When hexagonal NiTaAs (P6$_3$/mmc, no. 194) is calculated with HSE, the c$_{33}$ is 264.1 GPa, the c$_{44}$ is 100.0 GPa, the Poisson's ratio (Hill) is 0.332, the aggregate compressional wave velocity V$_P$ is 5.164 km s⁻¹, the transverse sound velocity v$_t$ of the polycrystalline aggregate is 2.589 km s⁻¹ and the Debye temperature from elastic constants is 356.2 K.
We ran r²SCAN on rhombohedral Al$_3$WHf$_2$ (R-3m, no. 166) (uniaxial [0001] strain of +3%, laterally clamped) and found that its density of electronic states g(E) within roughly 0.2 eV on either side of the Fermi level is 0.583 states/eV per atom, its strain energy is 13.21 meV atom⁻¹ and its uniaxial tensile stress (negative in compression) is 7.898 GPa.
We ran r²SCAN on orthorhombic PbCdLa$_2$O$_4$Br$_2$ (Amm2, no. 38) and found that its average volume per atom is 22.1 Å³ per atom.
We ran r²SCAN on monoclinic AlCuSO (P2/m, no. 10) and found that its E$_f$ is -1.32 eV atom⁻¹.
When monoclinic SnCoNa$_2$O$_4$ (P2/m, no. 10) is calculated with HSE, the max. atomic spin moment m$_s$ is 2.698 μB.
We ran HSE on Mg6IrRh2Cu3 (C2/m) (at 12 GPa) and found that its computed E$_g$ is 0.00 eV.
When Ca2SnO4 (P21/m) (at 4 GPa) is calculated with MACE-MPA-0 (machine-learned potential), the average volume per atom is 15.4 Å³ per atom. Measurements on Ca2SnO4 (Pbam) at ambient pressure find a volume of 13.02 Å³/atom (diffraction).
We ran GGA-PBEsol on Pb3S2Se (Cmc21) (on the lattice of Hg3S2Se) and found that its lowest optical phonon frequency at Γ (imaginary shown as negative) is 21.79 cm^-1.
When tetragonal ordered Mg$_{0.5}$Zn$_{0.5}$O (P4/nmm, no. 129) (superlattice with 2/2 periodicity) is calculated with optB88-vdW, the average volume per atom is 9.9 Å³ per atom.
When monoclinic Ta$_2$W$_2$C$_3$ (C2/m, no. 12) is calculated with HSE, the computed E$_g$ is 0.00 eV.
We ran GGA-PBEsol on TiIr2Al (Fm-3m) and found that its density is 13.52 g/cm^3, its average nearest-neighbor distance is 2.636 Å, its lattice parameter along the a axis is 6.088 Å and its ⟨d⟩ from the Ir site to its 8 NNs is 2.636 Å.
When MgCd4SeS4 (I-4) is calculated with PET-OMAD-S+D3(BJ) (machine-learned potential), the modulus of rigidity (Hill average) is 15.16 GPa, the VRH-averaged elastic modulus E is 42.02 GPa, the c$_{11}$ is 77.83 GPa, the c$_{12}$ is 51.07 GPa, the c$_{13}$ is 56.08 GPa and the c$_{33}$ is 71.73 GPa.